With HSE06, we obtain for Hf(HPO4)2·H2O (P21/c) a calculated E_g^dir of 7.73 eV, a calculated E_g (with SOC) of 7.63 eV and a calculated min. direct gap (incl. SOC) of 7.67 eV.
With HSE06, we obtain for BaAgCuBr₅ (barium silver copper bromide) (C2/c) a calculated E_g^dir of 0.32 eV.
With r2SCAN, we obtain for BaEr2CuO5 (Pnma) (remark: 4f levels left out) a calculated E_g^dir of 1.59 eV.
With r2SCAN+rVV10, we obtain for C₁₂H₂₀N₁₂Na₂NiO₁₈ (P-1) a calculated E_g^dir of 1.96 eV.
Calculations on Fr₂ReI₆ (francium rhenium iodide) (Fm-3m) with r2SCAN+rVV10 yield a calculated E_g^dir of 1.45 eV and a calculated E_g (with SOC) of 1.29 eV.
With HSE06, we obtain for β-tridymite SiO2 (P63/mmc) a calculated E_g^dir of 7.16 eV and a calculated E_g (with SOC) of 7.15 eV. As measured, SiO2 (P42/mnm) has an optical gap of 8.75 eV (single crystal, 290 K, optical absorption threshold). As measured, SiO2 (amorphous, fused silica) has a band gap of 9.0 eV (298 K).
Calculations on CoFeBrCl₄ (C2/m) with HSE06 yield a calculated E_g^dir of 2.34 eV.
With GW (G0W0@r2SCAN), we obtain for AgCd₂GaS₄ (silver cadmium gallium sulfide) (Pmn2₁) a calculated E_g^dir of 2.41 eV, a quasiparticle weight at the valence band maximum of 0.76, a renormalisation factor Z at the conduction-band minimum of 0.80, a calculated E_g (with SOC) of 2.40 eV and a calculated min. direct gap (incl. SOC) of 2.40 eV. In experiments on it, the optical gap is 2.15 eV (orthorhombic, 300 K) and the band gap is 2.15 eV (300 K).